Calculated properties

DFT (r2SCAN) predicts that Nb5Au2 (I4/mmm) has a volume of 17.9 Å³/atom.
DFT (r2SCAN) predicts that Sr2MgIn4Ga3 (P-4m2) has a volume of 25.4 Å³/atom.
DFT (r2SCAN) predicts that VPdAl2 (P4/mmm) has a volume of 14.5 Å³/atom.
DFT (r2SCAN) gives Cu3Mg3Y (#176) a volume of 18.5 Å³/atom.
DFT (r2SCAN) gives Zn4Cu5 (#139) a volume of 12.4 Å³/atom.
r²SCAN+rVV10 gives ScTlCs2I6 (#148) a volume of 45.3 Å³/atom.
DFT (r2SCAN) gives GaAu2Ca2 (#71) a volume of 23.1 Å³/atom.
r²SCAN+rVV10 gives C18H16Cl2N4Pd (#2) a volume of 10.2 Å³/atom. Experiment gives it a volume of 10.46 Å³/atom (100 K, diffraction).